Calculated properties

We ran HSE06 on BaTi(BO3)2 in R-3c and found that its calculated minimum direct energy gap is 4.22 eV.

When Sc₂CuO₄ in P2₁/c is calculated with r2SCAN+rVV10, the calculated minimum direct energy gap is 2.28 eV.

We ran r2SCAN on Sr2Zn2SiN4 in P21/c and found that its calculated minimum direct energy gap is 2.06 eV.

We ran HSE06 on TiSc₂O₅ in C2/m and found that its calculated minimum direct energy gap is 4.64 eV.

When Mo₂SnO₆ in Pbcn is calculated with r2SCAN+U+rVV10, the calculated minimum direct energy gap is 0.54 eV.

We ran HSE06 on Tc₂ThO₆ in Pnma and found that its calculated minimum direct energy gap is 2.63 eV.

When CrTiF7 in C2221 is calculated with r2SCAN+U+rVV10, the calculated minimum direct energy gap is 3.37 eV.

We ran r2SCAN+U on V₂NiO₄ in Imma and found that its calculated minimum direct energy gap is 1.00 eV.

We ran HSE06 on NiCu₂GeS₄ in Fmm2 and found that its calculated minimum direct energy gap is 1.23 eV. As measured, NiCu2GeS4 (I-4) has a band gap of 1.8 eV (film).

We ran HSE06 on ordered CdSn₀.₅Si₀.₅P₂ in I-4 and found that its calculated minimum direct energy gap is 1.96 eV and its calculated Eg (with SOC) is 1.95 eV.

We ran HSE06 on RhLaO₃ in Pnma and found that its calculated minimum direct energy gap is 2.15 eV and its calculated Eg (with SOC) is 2.14 eV. Experiment gives it a band gap of 1.6 eV and a band gap of 1.35 eV.

When BeMgTe₂ in Pna2₁ is calculated with r2SCAN, the calculated minimum direct energy gap is 2.97 eV.

We ran r2SCAN on InCdSiO₄F in P2₁2₁2₁ (treated as non-magnetic) and found that its calculated minimum direct energy gap is 2.47 eV.

We ran r2SCAN+U on KCrF3 in I4/mcm and found that its calculated minimum direct energy gap is 1.98 eV.

We ran HSE06 on VCeO₄ in C2/m and found that its calculated minimum direct energy gap is 2.27 eV, its mass density is 4.61 g/cc and its ΔE vs. competing phases is 174 meV atom⁻¹. In the lab, VCeO4 (I41/amd) shows a band gap of 1.8 eV (powder, diffuse reflectance) and a density of 4730 kg/m³, or 4.73 g/cm³ (295 K).

We ran HSE06 on Au2P2S6 in R-3m and found that its calculated minimum direct energy gap is 2.08 eV and its calculated Eg (with SOC) is 1.88 eV.

When GaPt₂Se₅F in P-3m1 is calculated with r2SCAN+rVV10, the calculated minimum direct energy gap is 0.74 eV.

We ran r2SCAN+rVV10 on In₂Ge₃Sb₂ in Pc and found that its calculated minimum direct energy gap is 0.31 eV.

We ran HSE06 on Cu₂P₂O₇ in Cmcm and found that its calculated minimum direct energy gap is 4.16 eV.

When SnGe2Si in Pca21 is calculated with r2SCAN, the calculated minimum direct energy gap is 0.53 eV.

We ran HSE06 on CdNa₂K₂P₂ in R-3m and found that its calculated minimum direct energy gap is 1.62 eV and its calculated Eg (with SOC) is 1.28 eV.

We ran r2SCAN on Zn3InAlN4 in P3m1 and found that its calculated minimum direct energy gap is 0.40 eV.

When α-P₃N₅ in C2/c is calculated with HSE06, the calculated minimum direct energy gap is 5.33 eV.

We ran r2SCAN+rVV10 on InMg₃LaAs₄ in R3m and found that its calculated minimum direct energy gap is 0.89 eV.

We ran HSE06 on N₂H₈Rb₃Al₄TaF₂₂ in P1 and found that its calculated minimum direct energy gap is 6.52 eV and its mass density is 3.31 g/cc.

We ran r2SCAN on Rb2K2ZrPo4 in Pbcn and found that its calculated minimum direct energy gap is 2.34 eV.

When In₂MnZnCu₂O₆ in Pm is calculated with r2SCAN+U, the calculated minimum direct energy gap is 1.02 eV.

We ran HSE06 on AlGaOs in Fdd2 and found that its calculated minimum direct energy gap is 1.69 eV and its calculated Eg (with SOC) is 1.12 eV.

We ran HSE06 on PbCsBSe₃ in P2₁3 and found that its calculated minimum direct energy gap is 3.01 eV and its calculated Eg (with SOC) is 2.57 eV.

We ran HSE06 on Tl₃In₂O₁₀H₅ in Pm and found that its calculated minimum direct energy gap is 1.75 eV and its calculated Eg (with SOC) is 1.71 eV.

When Be₄CN in R-3m is calculated with HSE06, the calculated minimum direct energy gap is 1.10 eV.

When Ba₄Lu₂O₁₀ in P-1 is calculated with HSE06, the calculated minimum direct energy gap is 4.80 eV and the mass density is 6.45 g/cc.